| formula | symmetry | system | theory | remark | result | experimental value |
|---|---|---|---|---|---|---|
| Sr4HfO6 | R-3c | - | r2SCAN meta-GGA | - | highest principal lattice thermal conductivity (LTC) at 300 K from an r2SCAN phonon BTE calculation 3.76 W/m·K | - |
| BaLaMgRuO6(110) slab | F-43m | - | r2SCAN meta-GGA | - | specific surface energy 1.24 J/m2 | - |
| Cd4SeS3 | Pmn2_1 | - | Boltzmann equation in r²SCAN+rVV10 | - | r2SCAN BTE coherent share of κ_lat at 300 K 2.54 %; κ_ph anisotropy ratio (max/min, 300 K, r2SCAN-BTE) 1.06; κ_lat along the lowest-conductivity axis (T = 300 K, BTE, r²SCAN) 5.62 W/m·K; average frequency-normalised phonon linewidth at 300 K (Boltzmann transport, r2SCAN) 1.60 %; lattice thermal conductivity (κ_xx + κ_yy + κ_zz)/3 at 300 K (r2SCAN, BTE) 5.85 W/m·K | - |
| Pr3Si2S8I(20-1) slab | C2/c | - | r²SCAN+rVV10 | 4f levels left out | IP 6.45 eV | - |
| SrLa8Ir4 | C2/m | - | r2SCAN meta-GGA | - | mass per unit volume 7.01 g cm⁻³; E_compound − E_competing phases 5 meV atom⁻¹; E_coh 5.37 eV per atom; DOS at E_F 0.81 per eV per atom | - |
| BaPdSn | P21/c | - | r2SCAN meta-GGA | - | mass per unit volume 6.85 g cm⁻³; E_compound − E_competing phases -46 meV atom⁻¹; E_coh 3.95 eV per atom; DOS at E_F 0.23 per eV per atom | - |
| sodium thioantimonite | P2_13 | - | r²SCAN+rVV10 | without LO-TO splitting | highest optical phonon frequency at Γ 350 cm-1 | highest zone-centre phonon 334 cm⁻¹ (powder, FT-Raman) |
| HgBeTe2 | I-42d | temperature: 300 | DFT (PBEsol) | - | largest eigenvalue of the κ_l tensor at 300 K (Peierls–Boltzmann equation, DFT-PBEsol) 2.32 W/m·K; orientation-averaged κ_ph at 300 K with all elements monoisotopic, from PBEsol Boltzmann transport 2.23 W/m·K; 4ph share of the total scattering rate of heat-carrying phonons in a PBEsol phonon BTE calculation at 300 K 23.5 %; thermal-conductivity-weighted median phonon mean free path Λ_50 at 300 K (Boltzmann transport, PBEsol) 146.0 nm; a-axis lattice thermal conductivity at 300 K (BTE, PBEsol) 2.32 W/m·K; lattice thermal conductivity along the b axis at 300 K from the Boltzmann transport equation with PBEsol 2.32 W/m·K | - |